Stillinger-Weber (force field) gives CdZn3Te4 (space group P-4m2) (-1.6% biaxial strain in the (001) plane) a strain-induced change in total energy of 3.335 meV/atom and a half-trace of the in-plane stress tensor (compression negative) of -1.111 GPa. HSE12 predicts that InNbO3 (space group R3m) (remark: without LO-TO splitting) has a highest Γ-point phonon frequency of 647 cm^-1. GGA-PBEsol gives monoclinic RuP4 an atomic volume of 15.2 Å^3/atom. Experimentally, RuP4 (P-1) has a volume of 15.44 Å³/atom (diffraction). PET-OMat-S (machine-learned potential) gives CuAg (space group #191) a compression modulus of 88 GPa.